Rb2GeSe3 (C2/m): calculated and measured properties

Volume
- calculated, HSEsol: 33.91 Å³/atom
- calculated, GGA-PBEsol: 33.67 Å³/atom
- calculated, GGA-PBE: 36.75 Å³/atom
- calculated, PET-OMat-S (machine-learned potential): 36.83 Å³/atom
- calculated, HSE: 35.97 Å³/atom
- calculated, r²SCAN: 34.93 Å³/atom
- calculated, r2SCAN+rVV10: 33.54 Å³/atom
- calculated, CHGNet 0.3.0 (machine-learned potential): 36.77 Å³/atom
- lab: 33.99 Å³/atom (diffraction)